According to SevenNet-0 (machine-learned potential), LiAuF6 (lithium hexafluoroaurate) in No. 148 (-0.8% biaxial strain in the (0001) plane) has a V/N of 13.3 Å³ per atom.
At the MACE-MPA-0 (machine-learned potential) level, Ga7AlP8 in P-4m2 (+1.2% biaxial strain in the (001) plane) shows a V/N of 21.1 Å³ per atom.
According to MACE-MPA-0 (machine-learned potential), Pd3Rh3SbBi5 in No. 8 (-1.2% uniaxial strain along [010]) has a V/N of 21.9 Å³ per atom.
At the PBE+D3(BJ) level, TaHfS3Te in No. 156 (at 0.5 GPa) shows a V/N of 21.5 Å³ per atom.
At the PET-OMAD-S (machine-learned potential) level, SbGa2P2As in No. 44 (-3% biaxial strain in the (100) plane) shows a V/N of 21.3 Å³ per atom.
At the DFT-PBEsol level, TiMoN in Imma shows a V/N of 11.8 Å³ per atom.
According to SevenNet-0 (machine-learned potential), Cd3Hg3S4Se2 in No. 8 (-0.8% uniaxial strain along [100]) has a V/N of 27.8 Å³ per atom.
According to PBEsol+D3(BJ), Zn2HgS2Se in No. 8 has a V/N of 21.3 Å³ per atom.
According to MACE-MPA-0+D3(BJ) (machine-learned potential), ZrSiO4 (zirconium orthosilicate) in No. 216 has a V/N of 24.0 Å³ per atom. In the lab, ZrSiO4 (I41/amd) shows a volume of 10.93 Å³/atom (diffraction).
At the rev-vdW-DF2 level, rutile tungsten(IV) oxide shows a V/N of 11.0 Å³ per atom. As measured, WO2 (P21/c) has a volume of 11.09 Å³/atom (diffraction).
According to DFT-PBEsol, PdCd2 in I4/mcm has a V/N of 19.2 Å³ per atom.
At the MACE-MPA-0 (machine-learned potential) level, CoPd2Si6 in Immm shows a V/N of 15.1 Å³ per atom.